Al3In3WO12 (R3) | MACE-MPA-0+D3(BJ) (machine-learned potential) | V/N: 11 Å³ per atom
Cu (Fm-3m) | PET-OMAD-S (machine-learned potential) | V/N: 11 Å³ per atom; vs measured: volume 11.81 Å³/atom (diffraction)
L10 NiPd | PBE | V/N: 13 Å³ per atom
PtNiGeSi (Pmn21) | PET-OMat-S (machine-learned potential) | V/N: 15 Å³ per atom
cotunnite-type ZrO2 (Pnma) | SevenNet-l3i5 (machine-learned potential) | V/N: 10 Å³ per atom; vs measured: ZrO2 (P21/c): volume 11.72 Å³/atom (diffraction)
ordered In0.8Ga0.2As (Imm2) | SevenNet-0 (machine-learned potential) | V/N: 28 Å³ per atom
PbSO3 (P21/m) | PBEsol | V/N: 14 Å³ per atom; vs measured: volume 14.77 Å³/atom (diffraction)
ordered W0.5Mo0.5Se2 (Pm) | SevenNet-0+D3(BJ) (machine-learned potential) | V/N: 20 Å³ per atom
HfSe2 (P21/c) | PBEsol | V/N: 22 Å³ per atom
Ta3Sb (Pm-3n) | LAK | V/N: 19 Å³ per atom; vs measured: volume 18.24 Å³/atom (diffraction)
InGaSb2 (P3m1) | PBEsol | V/N: 31 Å³ per atom
Nb2AsP (Pc) | r2SCAN+D3(BJ)-ATM | V/N: 17 Å³ per atom
ordered In0.25Ga0.25Al0.5As0.5Sb0.5 (Pm) | r2SCAN | V/N: 27 Å³ per atom
SrPtAs (P63/mmc) | MACE-MPA-0 (machine-learned potential) | V/N: 24 Å³ per atom
GaSb | PBE | V/N: 30 Å³ per atom
VF3 (R-3c) | LDA | V/N: 11 Å³ per atom; vs measured: volume 12.95 Å³/atom (diffraction)
Sc2O3 (R-3) | MACE-MPA-0 (machine-learned potential) | V/N: 13 Å³ per atom; vs measured: Sc2O3 (Ia-3): volume 11.80 Å³/atom (diffraction)
ordered AgGaS1.5Se0.5 (P1) | PET-OMat-S (machine-learned potential) | V/N: 23 Å³ per atom
YBi2SbS6 (Cm) | PBE+D3(BJ) | V/N: 25 Å³ per atom
ordered GaSe0.5S0.5 (P63mc) | PBE+D3(BJ) | V/N: 23 Å³ per atom
CaCl2 (Fm-3m) | MACE-MPA-0 (machine-learned potential) | V/N: 26 Å³ per atom; vs measured: CaCl2 (Pnnm): volume 28.09 Å³/atom (diffraction)
RbTlTe (Pnma) | PBEsol | V/N: 41 Å³ per atom
BaCa2PbO (P4/mmm) | PBEsol | V/N: 26 Å³ per atom
ordered InP0.25Sb0.75 (Pmm2) | PBEsol | V/N: 32 Å³ per atom